Simulation summary

crystal; symmetry; system; theory; result; lab value
Y8ZnAs3Te4; #166; point defect Si_As, 1-in-6 replacement; r2SCAN; "unit cell dimension a 8.429 angstrom; unit-cell parameter c 21.19 angstrom; ⟨d⟩ from the doped site to its 6 NNs 2.871 angstrom; ΔV/V (per-atom volumes) 0.238 %"; -
Cu2C3S3; #2; -; PBEsol; "unit cell dimension a 3.809 angstrom; b lattice parameter 8.245 angstrom; unit-cell parameter c 8.283 angstrom"; -
HfZrNi2Ge4; #99; point defect Mn_Ni, 1-in-8 replacement; r2SCAN; "unit cell dimension a 3.792 angstrom; unit-cell parameter c 8.891 angstrom; ⟨d⟩ from the doped site to its 12 NNs 2.670 angstrom; ΔV/V (per-atom volumes) 0.013 %"; -
TaIrZn2; #216; point defect Cu_Zn (next to 4 Ir and 4 Zn), 1-in-16 replacement; r2SCAN; "unit cell dimension a 6.176 angstrom; ⟨d⟩ from the doped site to its 8 NNs 2.654 angstrom; ΔV/V (per-atom volumes) -0.276 %"; -
Mg3Hg2ZnTe6; #156; -; r2SCAN; "unit cell dimension a 4.557 angstrom; unit-cell parameter c 22.33 angstrom"; -
CoSn2; #140; point defect Ti_Sn, 1-in-16 replacement; r2SCAN; "unit cell dimension a 6.274 angstrom; unit-cell parameter c 5.416 angstrom; ⟨d⟩ from the doped site to its 15 NNs 3.090 angstrom; ΔV/V (per-atom volumes) -1.371 %"; -
rhombohedral LaAlO3; R-3c; Ga substituting for Al, 1 in 8; r2SCAN; "unit cell dimension a 5.390 angstrom; unit-cell parameter c 13.14 angstrom; ⟨d⟩ from the doped site to its 6 NNs 1.956 angstrom; ΔV/V (per-atom volumes) 1.048 %"; -
B2 TiCo; #221; point defect Mo_Ti, 1-in-16 replacement; r2SCAN; "unit cell dimension a 2.989 angstrom; ⟨d⟩ from the doped site to its 8 NNs 2.613 angstrom; ΔV/V (per-atom volumes) 0.065 %"; -
gamma2-Mn5Al8; #160; -; r2SCAN; "unit cell dimension a 12.82 angstrom; unit-cell parameter c 7.845 angstrom"; a = 12.63, c = 7.933 Å (powder diffraction)
alpha2-Ti3Al; -; -; PBEsol; "unit cell dimension a 5.689 angstrom; unit-cell parameter c 4.605 angstrom"; a = 5.77, c = 4.64 Å (DO19)
InAl3P2As2; #160; -; r2SCAN; "unit cell dimension a 4.019 angstrom; unit-cell parameter c 78.77 angstrom"; -
Sr2Bi2O2Se3; C2/m; -; r2SCAN; "unit cell dimension a 13.56 angstrom; b lattice parameter 4.100 angstrom; unit-cell parameter c 9.581 angstrom; volumetric mass density 6.420 g/cm³; avg. NN distance rNN 2.452 angstrom; lattice angle β of the conventional cell 123.2 °"; -
Ba2HfZrO6; #225; -; PBEsol; "unit cell dimension a 8.328 angstrom; volumetric mass density 7.363 g/cm³; avg. NN distance rNN 2.248 angstrom; mean separation ⟨d⟩ between barium and its 12 closest neighbors 2.945 angstrom"; -
NiAs-type IrSn; #194; point defect Zr_Sn, Zr doping level: 12.5%; r2SCAN; "unit cell dimension a 4.004 angstrom; unit-cell parameter c 5.627 angstrom; ⟨d⟩ from the doped site to its 6 NNs 2.759 angstrom; ΔV/V (per-atom volumes) 0.626 %"; -
PdSnF6; #163; point defect Bi_Pd, 1-in-6 replacement; r2SCAN; "unit cell dimension a 5.204 angstrom; unit-cell parameter c 9.945 angstrom; ⟨d⟩ from the doped site to its 6 NNs 2.272 angstrom; ΔV/V (per-atom volumes) 4.839 %"; -
Mg5Au3; I4/mcm; Zn substituting for Au (next to 10 Mg), 16.7% Zn; r2SCAN; "unit cell dimension a 10.60 angstrom; unit-cell parameter c 5.364 angstrom; ⟨d⟩ from the doped site to its 10 NNs 2.939 angstrom; ΔV/V (per-atom volumes) 0.528 %"; -
Ba8ZnGa2; #2; -; r2SCAN; "unit cell dimension a 5.842 angstrom; b lattice parameter 8.099 angstrom; unit-cell parameter c 10.92 angstrom"; -
Li2BaMg2Si2; #166; point defect Cd_Li, 1-in-14 replacement; r2SCAN; "unit cell dimension a 4.566 angstrom; unit-cell parameter c 26.27 angstrom; ⟨d⟩ from the doped site to its 6 NNs 2.806 angstrom; ΔV/V (per-atom volumes) 0.265 %"; -
BaBe2N2; #140; -; r2SCAN; "unit cell dimension a 5.645 angstrom; unit-cell parameter c 8.433 angstrom"; a = 5.665, c = 8.394 Å (powder, Rietveld refinement)
Ge2SSe3; #8; point defect I_Se (site 1 of 3), 1-in-18 replacement; r²SCAN+D3(BJ); "unit cell dimension a 11.16 angstrom; b lattice parameter 6.081 angstrom; unit-cell parameter c 6.158 angstrom; ⟨d⟩ from the doped site to its 2 NNs 2.750 angstrom; ΔV/V (per-atom volumes) 1.134 %"; -
K2AuBi; Cmcm; -; HSE06; "unit cell dimension a 10.73 angstrom; b lattice parameter 8.029 angstrom; unit-cell parameter c 6.731 angstrom"; a = 10.632 Å (single crystal, single-crystal X-ray diffraction, on the paper's own axes)
AuCu5Sn4Bi2; #156; point defect Si_Bi (next to 6 Cu), 1-in-6 replacement; r2SCAN; "unit cell dimension a 4.231 angstrom; unit-cell parameter c 15.42 angstrom; ⟨d⟩ from the doped site to its 6 NNs 2.493 angstrom; ΔV/V (per-atom volumes) -1.973 %"; -
CsCl-type CaHg; #221; -; r2SCAN; "unit cell dimension a 3.761 angstrom; volumetric mass density 7.512 g/cm³; avg. NN distance rNN 3.257 angstrom; shortest interatomic distance 3.257 angstrom"; a = 3.758 Å (CsCl type)
Sc4C2F; R-3m; -; r2SCAN; "unit cell dimension a 3.317 angstrom; unit-cell parameter c 33.19 angstrom"; -
Y4PtIn3; #123; -; r2SCAN; "unit cell dimension a 3.515 angstrom; unit-cell parameter c 16.35 angstrom; volumetric mass density 7.358 g/cm³; avg. NN distance rNN 3.171 angstrom; shortest interatomic distance 3.001 angstrom"; -
HgAsP; #156; -; r²SCAN+D3(BJ); "unit cell dimension a 3.410 angstrom; unit-cell parameter c 7.442 angstrom"; -
BaGeAs; P-6m2; -; r2SCAN; "unit cell dimension a 4.616 angstrom; unit-cell parameter c 4.744 angstrom; volumetric mass density 5.404 g/cm³; avg. NN distance rNN 2.966 angstrom; shortest interatomic distance 2.665 angstrom"; -
RuNi; P3m1; -; r2SCAN; "unit cell dimension a 2.639 angstrom; unit-cell parameter c 12.13 angstrom; volumetric mass density 10.88 g/cm³; avg. NN distance rNN 2.512 angstrom; shortest interatomic distance 2.462 angstrom"; -
Li2OsCl6; R-3; -; r²SCAN+rVV10; "unit cell dimension a 6.159 angstrom; unit-cell parameter c 17.05 angstrom; volumetric mass density 3.705 g/cm³; avg. NN distance rNN 2.380 angstrom; mean spacing of neighbouring layers 5.685 angstrom"; -
Mn2Co3Pt4Ni3; #10; -; PBEsol; "unit cell dimension a 5.252 angstrom; b lattice parameter 2.658 angstrom; unit-cell parameter c 11.00 angstrom"; -
Ti4O5; #87; point defect C_O (5-fold site), C doping level: 20%; r2SCAN; "unit cell dimension a 6.698 angstrom; unit-cell parameter c 4.123 angstrom; ⟨d⟩ from the doped site to its 5 NNs 2.046 angstrom; ΔV/V (per-atom volumes) 2.603 %"; -
Sc4Hf3ZrN8; R-3m; P substituting for N (next to 2 Hf, 3 Sc and 1 Zr), 1 in 16; r2SCAN; "unit cell dimension a 6.460 angstrom; unit-cell parameter c 15.85 angstrom; ⟨d⟩ from the doped site to its 6 NNs 2.408 angstrom; ΔV/V (per-atom volumes) 3.484 %"; -